DFT results

ordered Al<sub>0.8</sub>In<sub>0.2</sub>N (R-3m) / r²SCAN / computed bandgap: 3.58 eV [measured: Al0.8In0.2N (alloy, P63mc): band gap = 4.24 eV (film, along c, 300 K, spectroscopic ellipsometry)]
CoNi<sub>3</sub>Si<sub>8</sub> (R-3m), +3.38% [1-100]/[11-20] shear strain / LDA / computed bandgap: 0.00 eV
LaPd<sub>3</sub>N<sub>2</sub>I<sub>2</sub> (Cc) / r²SCAN / computed bandgap: 0.00 eV
MgGeSn<sub>2</sub>N<sub>4</sub> (C2) / PBE+D3 / computed bandgap: 0.83 eV
CuZnO<sub>2</sub> (P3m1) / rVV10 / computed bandgap: 0.00 eV
ZrNi<sub>2</sub> (Fd-3m) / vdW-DF-cx / computed bandgap: 0.00 eV
MgCdZn<sub>2</sub>Te<sub>4</sub> (Cm), +1.5% biaxial strain parallel to (001) / HSE06@PBE / computed bandgap: 1.90 eV
BaCdBiF (P4/nmm), uniaxial strain ∥ [001]: -1% / PBE0@PBE / computed bandgap: 1.39 eV
SnGeSi4 (Imm2), +1.5% biaxial strain in the (001) plane / TASK / computed bandgap: 0.62 eV
PbSiP<sub>2</sub> (P3m1) / GW (G0W0@PBE) / computed bandgap: 0.61 eV
CdPO3 (R3), +1.2% uniaxial strain along [0001] / PBE0@PBE / computed bandgap: 3.01 eV
HfS<sub>2</sub> (hafnium(IV) sulfide) (I4<sub>1</sub>/amd) / r²SCAN / computed bandgap: 0.78 eV [measured: HfS2 (P-3m1): band gap = 1.9 eV]